First-principles data

DFT-LDA gives Sc2InGaO6 in P-6m2 a calculated bandgap of 2.40 eV. SevenNet-l3i5 (machine-learned potential) gives B2 CoFe in Pm-3m a volume per atom of 11.5 A^3/atom. In experiments on it, the volume is 11.66 Å³/atom (diffraction).